HSE06 with spin-orbit coupling where it matters, over all directions predicts that tetragonal TcAlSi [P4/nmm] has an effective mass of electrons of 0.64 m_0. r2SCAN+rVV10 predicts that monoclinic ordered Ba0.5Sr0.5MgZnP2 [P21/m] has a computed bandgap of 1.2 eV. phonons at Γ and the response to a field (r2SCAN) gives GaO [Pbca] (temperature: 300, bands: hse06, carriers: electrons, doping: 19) a static relative permittivity supplied to AMSET of 8.4 and an effective polar phonon energy of 56 meV. derived from AMSET without the carriers' screening of phonons (r2SCAN's bands fitted to HSE06's, with spin-orbit coupling), and from the phonons' Boltzmann equation (r2SCAN) predicts that cubic ZrAuGa [F-43m] (temperature: 300) has a figure of merit zT at 900 K and optimal hole doping, with κl scaled from its 300 K value of 0.97. r2SCAN meta-GGA predicts that monoclinic ordered Zr0.5Ti0.5O2 [P2/c] has a rigidity modulus of 47 GPa and an E of 130 GPa. In the lab, Zr0.5Ti0.5O2 (alloy, Pbcn) shows a Young's modulus of 161 GPa (impulse excitation on ceramics of several porosities). perturbation theory (r2SCAN) gives tetragonal ordered Ag3Sn4.5Ge0.5P6 [I-4] (temperature: 900, bands: hse06, carriers: electrons, doping: 19) an AMSET input high-frequency relative permittivity of 16.0. HSE06 hybrid DFT gives brownmillerite Sr2In2O5 [Ima2] a lattice thermal conductivity along the most conductive direction at room temperature from the Boltzmann transport equation with HSE06 of 2.44 W/m·K. r2SCAN meta-GGA gives Mg2ZnO3 [Immm] a mass per unit volume of 4.75 g/cm3, a decomposition energy ΔEd (compound minus competing phases) of 30 meV atom⁻¹ and a cohesion energy of 4.73 eV atom⁻¹.